First-principles data

ordered PbSe₀.₅Te₀.₅ [P1̄], neutral Pb-on-Se antisite (Pb_Se), supercell size: 32 atoms
functional: AM05
calculated occupied-unoccupied gap: 0.000 eV

ordered KO₃Br₀.₅Cl₀.₅ [R3m]
functional: r²SCAN
ε_s: 5.9

Ca4SiIBr3 [P-43m]
functional: DFT-LDA
hole effective mass m_h* harmonically averaged over directions: 0.404 mₑ
ω_max(Γ) of the simulation cell: 258.7 cm-1

ordered GeS₀.₂Se₀.₄Te₀.₄ [Cm], (010)-oriented surface, film thickness 4.0 Å
functional: GGA-PBEsol
surface energy γ: 0.24 J m⁻²

Ga3AlO6 [R3], neutral Al-on-Ga antisite (site 3 of 3), 40-atom cell, from the pure elements
functional: GGA-PBE
E_form: -2.88 eV

thortveitite-type In₂Si₂O₇
functional: GGA-PBE
lattice parameter a: 6.712 Å
lattice parameter b: 8.729 Å
c lattice constant: 4.759 Å
D_calc: 4.862 g/cc
average distance from each atom to its closest neighbor: 1.731 Å
angle β between the conventional lattice vectors a and c: 103.0 °
experimental value: a = 6.626, b = 8.604, c = 4.707 Å (single crystal, 300 K, single-crystal X-ray diffraction, on the paper's own axes), density 5112 kg/m³

Al4As3PO16 [I-4]
functional: GGA-PBE
volume: 16.7 A^3/atom

Tl₄V₂O₇ [P3̄m1]
functional: SevenNet-0 (machine-learned potential)
volume: 19.9 A^3/atom
experimental value: volume 18.17 Å³/atom (293 K, diffraction)

ordered Sn₀.₂Si₀.₃Ge₀.₅ [Cm], B at the Si position (B_Si) (site 2 of 3), sublattice concentration 1/9
functional: MACE-MPA-0 (machine-learned potential)
substitution energy: 1.29 eV

MoB4 [Immm]
functional: GGA-PBE
near-Fermi-level density of states (DOS, window half-width ≈ 0.4 eV): 0.102 states/eV per atom

HfSnS₃Se [P3m1], As at the Se position (As_Se), sublattice concentration 1/4
functional: rVV10
substitution energy: 2.09 eV

D03 Fe₃Si, Ga at the Si position (Ga_Si), sublattice concentration 1/8
functional: DFT-LDA
near-Fermi-level density of states (DOS, window half-width ≈ 0.4 eV): 1.014 states/eV per atom
M_tot per cell: 30.78 μ_B
max. atomic spin moment m_s: 2.299 μ_B

Hg₃SeTe₂ [P3m1]
functional: B3LYP
remark: doubtful: the k-mesh, or the interpolation on it, may be too coarse
calculated largest energy gap near the Fermi level: 0.510 eV
calculated occupied-unoccupied gap: 0.510 eV

tetragonal BiOI [P4/nmm], atomically thin sheet, 2-layer
functional: r²SCAN+D3(BJ)
EA: 4.66 eV

beta-ThCl₄, (110)-oriented surface, film thickness 9.0 Å
functional: r²SCAN
average distance from each atom to its closest neighbor: 2.691 Å
film thickness measured between the outermost atomic centers: 9.207 Å
shortest nearest-neighbor distance: 2.548 Å

MgZn₂O₃ [P3m1], (112̄0)-oriented surface, film thickness 8.2 Å
functional: PBE+D3(BJ)
EA: 3.97 eV

GaAl₅AsP₅ [Pmm2], neutral P-on-Al antisite (P_Al) (next to 4 P), 24-site supercell, all Δμ = 0 relative to the elemental phases
functional: PBE+D3(BJ)
remark: doubtful: it includes the strain energy of another functional's geometry
E_form: 2.93 eV

CoNiGeSi [Pmn2₁]
functional: GGA-PBEsol
near-Fermi-level density of states (DOS, window half-width ≈ 0.4 eV): 0.381 states/eV per atom

Cu₃PTe₄ [I4̄2m], Hg at the Cu position (Hg_Cu) (site 1 of 2), sublattice concentration 1/12
functional: GGA-PBEsol
substitution energy: 0.20 eV

fcc Ti, (111)-oriented surface, film thickness 14.2 Å
functional: vdW-DF-cx
work function Φ: 4.60 eV
experimental value: Ti (phase not stated): work function 4.53 eV (thermionic)

Zn5SeTe4 [R3m], (11-20) surface, 8.5 Å film
functional: r²SCAN
ionization potential: 5.54 eV

Al₇Te₁₀ [R32], neutral Al monovacancy (V_Al) (site 1 of 3), supercell size: 34 atoms
functional: GGA-PBEsol
average outward displacement of the defect's nearest neighbors: -0.181 Å
maximum host-atom displacement: 1.343 Å

TiWO₅ [Pmc2₁]
functional: LAK
calculated largest energy gap near the Fermi level: 2.836 eV
calculated occupied-unoccupied gap: 2.836 eV

Ta₂NbCN₂ [P3m1]
functional: GGA-PBE
volume: 11.1 A^3/atom

In4AsP3 [P-43m], neutral P vacancy, 32-atom cell, from the pure elements
functional: GGA-PBEsol
remark: doubtful
E_form: 2.43 eV

w-BN [P6₃mc], (101̄0)-oriented surface, film thickness 8.8 Å
functional: HSE
calculated energy gap: 5.17 eV
experimental value: bulk BN (hexagonal, P63/mmc): band gap 6.4 eV (approximate)

CsBiF₆ [R3̄]
functional: GGA-PBEsol
volume: 19.0 A^3/atom
experimental value: volume 18.78 Å³/atom (diffraction)

BiSbBr₆ [C2]
functional: vdW-DF-cx
effective mass of electrons: 0.63 mₑ

BaSr4O5 [Immm]
functional: HSEsol
calculated largest energy gap near the Fermi level: 3.892 eV
calculated occupied-unoccupied gap: 3.892 eV

TaAl₅ [P6₃22]
functional: DFT-LDA
near-Fermi-level density of states (DOS, window half-width ≈ 0.4 eV): 0.476 states/eV per atom

tetragonal BaNi2As2 [I4/mmm], (100) surface, 8.2 Å film
functional: SevenNet-0 (machine-learned potential)
surface energy γ: 0.57 J m⁻²

MoWPt₃Au₃ [I4mm]
functional: GGA-PBE
volume: 16.5 A^3/atom